In experiments on the (100) surface of Ga2O3 (C2/m), the electron affinity is 4 eV (single crystal, (100) face, photoemission spectroscopy).
Task: estimate the vdW-DF2 result for the (100) surface of monoclinic Ga2O3 (17.9 Å thick layer).
Answer: E_vac − E_CBM 5.2 eV

Task: estimate the DFT (PBE) result for the (100) surface of perovskite CaMnO3 (Pnma, orthorhombic) (8.0 Å thick layer) (remark: not the ground state).
Answer: total magnetic moment per atom 0.6 Bohr magnetons per atom

Task: estimate the r2SCAN meta-GGA result for the (11-20) surface of MgZnTe2 (P3m1, trigonal) (4.4 Å thick layer).
Answer: mean nearest-neighbour distance 2.615 Å, film thickness measured between the outermost atomic centers 2.815 Å and shortest interatomic distance 2.575 Å

Q: What does PBE0 give for In6SbAs4P (Cm) (remark: doubtful: it includes the strain energy of another functional's geometry)?
A: The energy of mixing ΔE_mix (reference states: In3As2P and In3SbAs2, both in space group Cmc21) is 3.035 meV atom⁻¹.

Task: estimate the PET-MAD-S 1.6 (machine-learned potential) result for N_C (site 2 of 3) in Ti8C5 (R-3m, rhombohedral) (1 of 10 replaced).
Answer: energy of substitution -2.3 eV

Task: estimate the DFT-LDA result for neutral Si_i in α-Si3N4 (P31c, trigonal) (28-atom supercell, Si-rich conditions) (remark: doubtful: it includes the strain energy of another functional's geometry).
Answer: formation energy 5.2 eV

Q: What does WC give for Pb_Li in LiH (R-3m, rhombohedral) (doped at 1 in 16, biaxially strained by -2.4% in the (111) plane)?
A: The calculated largest spacing between adjacent energy levels near the Fermi level is 0.346 eV and the calculated energy gap between occupied and unoccupied states is 0.000 eV.

Q: What does r²SCAN+D3(BJ) give for BiSb3Se2Te4 (Cm, monoclinic) (remark: doubtful: the gap is so narrow that the bands may be inverted)?
A: The directionally averaged hole effective mass (harmonic mean) is 0.111 m₀.

Q: What does DFT-LDA give for a sheet of Sb2SeTe2 (R3m, rhombohedral) (number of layers: 3) (remark: doubtful)?
A: The E_vac − E_CBM is 5.4 eV.

Q: What does DFT-LDA give for a neutral Ge-on-Si antisite (site 1 of 2) in SnGeSiN4 (Pm) (28-atom cell, from the pure elements) (remark: doubtful: it includes the strain energy of another functional's geometry)?
A: The formation energy is 2.3 eV.

Task: estimate the DFT-LDA result for the (11-20) surface of LuCoTeSe (P3m1, trigonal) (7.5 Å thick layer).
Answer: specific surface energy 1.0 J m⁻²

Task: estimate the r2SCAN meta-GGA result for the (11-20) surface of ErTlSeTe (R3m) (4.3 Å film).
Answer: total magnetic moment per atom 0.8 Bohr magnetons per atom